DFT results

Experimentally, TlCoCl3 (P63/mmc) has a = 6.907, c = 5.981 Å (X-ray powder photographs). When TlCoCl3 (space group #194) is calculated with GGA-PBEsol, the lattice constant a is 6.775 Å, the lattice constant c is 5.692 Å, the density is 5.426 g/cm³, the mean distance to the nearest neighbour is 2.578 Å, the shortest distance from Co to its first shell of neighbours is 2.375 Å and the longest distance from Co to its first shell of neighbours is 2.375 Å.
When Sn2PbGeSe2Te2 (space group #6) ((001) plane strained biaxially by +1.6%) is calculated with HSE, the calculated smallest direct gap is 0.802 eV.
We ran GGA-PBEsol on Ru4PtAl5 (space group #123) and found that its energy of formation is -0.74 eV/atom.
When ordered In1.5Al0.5O3 (space group #148) is calculated with GGA-PBEsol, the static permittivity is 11.4.
We ran HSE on CaPd2As2P2 (space group #71) and found that its calculated band gap is 0.00 eV.
We ran HSE06+D3(BJ) on InSnS3 (space group #162) and found that its mean electron mass is 0.18 m_e.
We ran r²SCAN+SOC on Ba2Cd2Au4ZnCu (space group C222) (remark: doubtful) and found that its density of states within about 0.2 eV of the Fermi level is 0.387 states/eV per atom.
When In3GaN2As2 (space group Cm) is calculated with GGA-PBEsol, the volume is 19.7 Å³/atom.